With PET-OMat-S (machine-learned potential), we obtain for Cd2SbBr (#166) (remark: without LO-TO splitting) a highest zone-center phonon frequency of 113 cm⁻¹.

Measurements on MnPd (P4/mmm) find a volume of 14.84 Å³/atom (diffraction). Calculations on MnPd (#166) with PBEsol (remark: not the ground state) yield a volume of 14.4 Å³ per atom.